DFT results

crystal	space group	case	theory	volume [A^3/atom]	experimental value
InAlPAs	Pmm2	-	r²SCAN	24.2	-
ordered CdSe₀.₅S₀.₅	P3m1	-	SG4	26.5	-
AlRu₂YSi	I4mm	-	AM05	17.0	-
AlCo₂Ge₂	P-3m1	-	LDA	13.0	-
Cu₂PtTi	Cmcm	-	SevenNet-0 (machine-learned potential)	13.9	-
tetragonal SiS₂	I-42d	-	PBEsol	21.7	volume 21.34 Å³/atom (diffraction)
ordered SrSe₀.₅Te₀.₅	R3m	-	SevenNet-l3i5 (machine-learned potential)	34.8	-
Sn2Pb3Se2Te3	R3m	-	r²SCAN	31.7	-
Zr4Al5B3	P-6m2	-	HSE12s	15.1	-
Pb₃SrS₄	R-3m	+0.5% axial strain in the [1-100] direction	mBEEF	27.3	-
Y₂AsO₂	I4/mmm	-	LDA	17.2	-
ordered In₀.₂Al₀.₈P	I-4m2	-	LDA	21.0	-
Rb₃SeF	Pm-3m	-	GAM	33.0	-
Zn₂Ge	Fm-3m	-	PBEsol	17.5	-
Al₂Ga₄N₃P₃	C222	-	r2SCAN+rVV10	15.1	-
PdRb₂P₂	Cmcm	-	rev-vdW-DF2	28.6	-